Calculated properties

formula & symmetry & system & functional & remark & result & experimental value \\
\hline
6H-gallium(III) phosphide & P63mc, hexagonal & - & HSE & - & calculated lowest direct bandgap 2.38 eV & GaP (phase not stated): smallest direct gap 2.84 eV (77 K, approximate, direct absorption edge, electroabsorption) \\
MgVS2 & R-3m, rhombohedral & temperature: 300, grain: 20 & r²SCAN+rVV10 & without scattering by spins & r2SCAN-BTE phonon thermal conductivity at room temperature, maximised over all directions 12.43 W m⁻¹ K⁻¹; isotropic average of the lattice thermal conductivity tensor at room temperature without isotopic disorder (phonon Boltzmann equation, r2SCAN meta-GGA) 12.69 W m⁻¹ K⁻¹; lattice contribution to the thermal conductivity along a at room temperature (Boltzmann transport, r2SCAN functional) 12.43 W m⁻¹ K⁻¹; phonon thermal conductivity along b at room temperature from r²SCAN Boltzmann transport calculations 12.43 W m⁻¹ K⁻¹; lattice contribution to the c-axis thermal conductivity at room temperature from Boltzmann transport theory at the r2SCAN level 12.27 W m⁻¹ K⁻¹ & - \\
La4SbO4Cl & Cmmm, orthorhombic & - & r²SCAN & - & G-modulus 28 GPa; E-modulus 73 GPa & - \\
delafossite LaCuO2 & R-3m & - & TASK & - & calculated difference between the minimum direct gap and the fundamental gap with the TASK functional 0.02 eV & - \\
Tm3Mg11 & Immm, orthorhombic & - & r²SCAN & 4f moments left out & magnetization M 0.0 μ_B/atom & - \\
Y3BO & C2/m, monoclinic & - & GGA-PBEsol & - & formation energy per atom -1.3 eV atom⁻¹ & - \\
TaIr2B2 & Cc & - & r²SCAN & - & bulk elastic modulus 319 GPa & - \\
Mg5Al6O14 & P-1, triclinic & - & HSE & - & calculated E_gap 6.7 eV & - \\
Sc2Hf2InGaN2 & P3m1 & - & r²SCAN & - & bulk elastic modulus 135 GPa & - \\
iron sesquioxide (Fe2O3) & C2/c, monoclinic & - & r²SCAN+U & - & mass density 4.79 g/cm3; energy relative to competing phases 46 meV/atom & Fe2O3 (hematite, R-3c): density 5100 kg/m³ \\
BaTiF6 & R-3m & - & r²SCAN+rVV10 & - & bulk elastic modulus 64 GPa & - \\
Hg4Ga2Te6IBr & P1 & - & r²SCAN+rVV10 & - & calculated E_gap 1.2 eV & - \\
NaSnN & R3m, rhombohedral & - & r²SCAN+rVV10 & - & G-modulus 31 GPa; E-modulus 78 GPa & - \\
Cd2SbAs & P21/c, monoclinic & - & HSE & - & calculated E_gap 0.4 eV & - \\
CsAgTe & P63/mmc & carriers: both & HSE & - & minimum vertical separation between the two lowest conduction bands near the CBM (HSE06) 0.60 eV; smallest HSE06 direct gap between the first and second conduction bands near the band edge (up to 5 eV) 0.60 eV; HSE06 hole effective mass along the lightest direction 0.16 m_0; maximum effective mass of holes over all directions with the HSE06 hybrid functional 3.48 m_0; HSE06 density-of-states hole mass mdh 0.39 m_0; assured hole density-of-states effective mass (HSE06) 0.39 m_0 & - \\
CdBe2Te3 & Cc, monoclinic & - & HSE & - & calculated lowest direct bandgap 2.98 eV & - \\
LiRaN & Pnma & - & r²SCAN+rVV10 & - & calculated E_gap 0.1 eV & - \\
Fe5CoB2 (116) & I-4m2, tetragonal & - & r²SCAN & - & electron work function 4.5 eV & - \\
BeGa2GeN4 & Pmn21 & temperature: 300, mass of: Be, mass: 24.3 & Boltzmann equation in r²SCAN, with Be's mass set to 24.3 & - & r2SCAN Boltzmann-transport lattice thermal conductivity κ_lat at room temperature, averaged over x, y and z, with the mass of one element artificially changed 70.27 W m⁻¹ K⁻¹; largest eigenvalue of κ_lat (r2SCAN, phonon BTE, T = 300 K, one element's mass altered) 76.66 W m⁻¹ K⁻¹; minimum over directions of the lattice thermal conductivity κl at room temperature from r2SCAN Boltzmann transport with mass substitution on one element 62.05 W m⁻¹ K⁻¹; ratio of maximum to minimum directional lattice thermal conductivity at room temperature from the Boltzmann transport equation with r2SCAN and an altered atomic mass for one element 1.24; mean phonon thermal conductivity of the isotopically pure crystal at room temperature from the Boltzmann transport equation in r2SCAN, with the mass of one element altered 73.93 W m⁻¹ K⁻¹; mean relative phonon linewidth at room temperature (BTE, r2SCAN, one element's mass changed) 0.43 % & - \\
Ca3LaIr & Pm-3m, cubic & - & r²SCAN & the magnetic order is undecided & site magnetic moment (max.) 0.05 μ_B; Js 0.01 T; absolute DOS spin polarization at EF 8 %; energetic preference for ferromagnetism over the lowest-lying alternative ordering 0.0 meV per magnetic atom & - \\
AgCu2AlGeS5 (010) & Cc, monoclinic & - & r²SCAN & - & ionization energy 5.4 eV & - \\
ZnSi4C3N2 & I-4m2, tetragonal & temperature: 300, grain: 20 & Boltzmann equation in r²SCAN & - & average lattice thermal conductivity at room temperature from the Boltzmann transport equation with r2SCAN 98.22 W m⁻¹ K⁻¹; 300 K lattice thermal conductivity (LTC) in the lowest-κ direction from r2SCAN Boltzmann transport calculations 52.22 W m⁻¹ K⁻¹; lattice thermal conductivity anisotropy ratio κ_max/κ_min at room temperature (BTE, r2SCAN) 2.32; average relative linewidth ⟨Γ/ω⟩ at room temperature from the r2SCAN phonon Boltzmann equation 0.33 %; Wigner coherence term as a fraction of the total lattice thermal conductivity at room temperature (r2SCAN, Boltzmann transport) 0.17 %; average lattice thermal conductivity at room temperature for a grain size of 20 nm (r2SCAN) 16.0 W m⁻¹ K⁻¹ & - \\
ScSbTe3 & R3m, rhombohedral & start: r²SCAN, carriers: holes & G0W0@r²SCAN, with spin-orbit coupling where it matters, at 300 K & - & hole DOS effective mass (G0W0) 0.38 m_0 & - \\
ferruccite (sodium fluoborate) & - & - & rev-vdW-DF2 & - & atomic volume 12 Å³ per atom & volume 12.11 Å³/atom (diffraction) \\